Computed values

At the r2SCAN level, orthorhombic BaBi<sub>4</sub>Ti<sub>2</sub>Sn<sub>2</sub>O<sub>15</sub> (space group Cmc2<sub>1</sub>) shows a V/N of 13.7 Å³/atom. According to r2SCAN, HoCo3B2 (space group P6/mmm) has a V/N of 10.6 Å³/atom. Experiment gives HoCo3B2 (P6/mmm) a volume of 10.99 Å³/atom (diffraction). According to r2SCAN, the (100) surface plane of cubic Mg<sub>3</sub>GeN (space group Pm-3m) has an E<sub>surf</sub> of 0.92 J/m2. At the r²SCAN+D4 level, tetragonal HfSiTe (hafnium silicon telluride) (space group P4/nmm) shows a V/N of 22.4 Å³/atom. As measured, HfSiTe (P4/nmm) has a volume of 21.84 Å³/atom (diffraction). According to r2SCAN, tetragonal BaCuOSe (space group P4/nmm) (spin polarization neglected) has a V/N of 21.9 Å³/atom. At the r²SCAN+U level, orthorhombic Cu<sub>3</sub>W<sub>2</sub>O<sub>9</sub> (space group Pnma) shows a max. atomic moment of 0.74 Bohr magnetons, a saturation magnetic polarisation J<sub>s</sub> of 0.00 T and a min(E<sub>non</sub>-FM) − E<sub>FM</sub> of -11 meV per magnetic atom. According to r2SCAN, InSn2Te2Se (space group Imm2) has a bulk modulus B of 33 GPa. At the phonons alone in r²SCAN, at 300 K level, cubic V<sub>2</sub>MoTc (space group Fm-3m) (spin-orbit: if heavy) shows a ρ<sub>ph</sub>(300 K) of 5.72 μΩ-cm and an electronic mean free path ℓ at room temperature from r²SCAN, with any spin–orbit coupling correction included of 13.2 nm. According to r2SCAN, Ti2TaB4 (space group Imm2) has a theoretical energy gap of 0.00 eV. According to r2SCAN, O1-cobalt dioxide has a formation enthalpy of -1.00 eV/atom. According to Boltzmann equation in r²SCAN+rVV10, tetragonal Zr<sub>2</sub>Ru<sub>4</sub>SnGe (space group P4/mmm) (temperature: 300) has a ⟨Γ/ω⟩ (phonon BTE, r2SCAN, 300 K) of 0.30 % and an off-diagonal fraction κ<sub>OD</sub>/κ<sub>L</sub> at room temperature (BTE, r2SCAN) of 1.22 %. According to G0W0 with spin-orbit coupling, monoclinic TiSn<sub>3</sub>O<sub>8</sub> (space group Pc) has a theoretical energy gap of 3.58 eV. At the r²SCAN+rVV10 level, tetragonal MgBeO<sub>2</sub> (space group I-42d) (temperature: 300, grain: 20) shows a phonon thermal conductivity along the c axis at room temperature from r2SCAN Boltzmann transport calculations of 30.14 W m⁻¹ K⁻¹. According to r²SCAN+rVV10, trigonal Pt<sub>2</sub>SnS<sub>6</sub> (space group P-31m) has a bulk modulus B of 40 GPa. According to HSE06, manganese aluminum oxide spinel (temperature: 300, grain: 20) has a four-phonon scattering rate normalized to the total rate for heat-carrying phonons at room temperature (BTE at the HSE06 level) of 2.7 % and a phonon mean free path at which the normalized cumulative κ<sub>L</sub> reaches 0.5 (BTE with HSE06, T = 300 K) of 66.8 nm. According to r2SCAN, trigonal Mg<sub>7</sub>Cd<sub>3</sub>Se<sub>2</sub>S<sub>8</sub> (space group P3m1) has a bulk modulus B of 57 GPa. At the r2SCAN level, the (101) surface plane of tetragonal Pd<sub>5</sub>GaAs (space group P4/mmm) shows a work function Φ of 4.45 eV. According to r2SCAN, the (041) surface plane of CrB-type tantalum monoboride has a work function Φ of 4.65 eV. In the lab, TaB (Cmcm) shows a work function of 2.9 eV. According to DD-r²SCANH with spin-orbit coupling, Mg2Pt3O8 (space group P63mc) has a smallest vertical gap relative to the band gap E<sub>g</sub>, both from DD-r2SCANH of 0.02 eV. According to r²SCAN+U, monoclinic double perovskite Pb<sub>2</sub>CoTeO<sub>6</sub> (space group P2<sub>1</sub>/c) has a bulk modulus B of 137 GPa. According to HSE06, orthorhombic Sr<sub>6</sub>GeN<sub>2</sub>Se (space group Pmn2<sub>1</sub>) has a theoretical lowest direct bandgap of 0.81 eV, a theoretical density of 4.38 g/cm^3 and an energy above the lowest-energy combination of other phases of 8 meV per atom. At the HSE06 level, hexagonal CuAlO<sub>2</sub> (cuprous aluminate) (space group P6<sub>3</sub>/mmc) shows a phonon thermal conductivity along a at room temperature from the BTE with HSE06 force constants of 49.60 W m⁻¹ K⁻¹, a lattice thermal conductivity κ<sub>b</sub> at room temperature from HSE06 BTE calculations of 49.60 W m⁻¹ K⁻¹, a lattice thermal conductivity along the c axis at room temperature (BTE, HSE06) of 76.56 W m⁻¹ K⁻¹, a phonon mean free path at which the normalized cumulative κ<sub>L</sub> reaches 0.5 (BTE with HSE06, T = 300 K) of 85.0 nm, a mean phonon thermal conductivity κ<sub>ph</sub> at room temperature for isotopically pure material (Boltzmann transport, HSE06) of 59.80 W m⁻¹ K⁻¹ and a four-phonon scattering rate normalized to the total rate for heat-carrying phonons at room temperature (BTE at the HSE06 level) of 6.3 %. Measurements on CuAlO2 (delafossite, R-3m) find a thermal conductivity of 3.5 W/(m K) (298 K). At the r2SCAN level, the (213) surface plane of tetragonal Cu<sub>3</sub>Ge (copper germanide) (space group I4/mmm) shows an E<sub>surf</sub> of 1.13 J/m2. At the Boltzmann equation in PET-MAD, on a structure that the potential relaxed and DFT didn't level, Cs2Hg2CdGeTe6 (space group C2/c) (temperature: 300) shows a mean relative phonon linewidth at room temperature (BTE, machine-learning potential) of 8.70 %. According to r2SCAN, monoclinic BaGa<sub>4</sub>O<sub>7</sub> (space group C2/c) has a formation enthalpy of -2.29 eV/atom. At the r²SCAN+U level, tetragonal Li<sub>2</sub>FeInO<sub>4</sub> (space group I-4m2) shows a max. atomic moment of 3.96 Bohr magnetons, a saturation magnetic polarisation J<sub>s</sub> of 0.00 T and a min(E<sub>non</sub>-FM) − E<sub>FM</sub> of -174 meV per magnetic atom. At the phonons alone in PBEsol, with the spins held in order, at 300 K level, rhombohedral Fe<sub>5</sub>Co<sub>2</sub>Sn (space group R-3m) shows a ρ<sub>ph</sub>(300 K) of 7.64 μΩ-cm and a phonon-limited electron mean free path at room temperature of 19.7 nm. At the r²SCAN+rVV10 level, the (0001) surface of TiTa2S6 (space group P-31m) shows a work function Φ of 5.35 eV. At the HSE06 level, zinc blende magnesium telluride shows a theoretical energy gap of 3.27 eV. When it is measured, the band gap is 3.5 eV (quoted in the Experimental column of Table 1). At the r2SCAN level, the (130) surface plane of orthorhombic Mo<sub>2</sub>B (dimolybdenum boride) (space group Fddd) shows an E<sub>surf</sub> of 3.06 J/m2. According to PBEsol, Zr3B4Se (space group P-6m2) has a bulk modulus B of 209 GPa. At the HSE06 level, tetragonal ZnGeAs<sub>2</sub> (zinc germanium arsenide) (space group P-42c) shows a V/N of 22.8 Å³/atom. In the lab, ZnGeAs2 (I-42d) shows a volume of 22.40 Å³/atom (diffraction).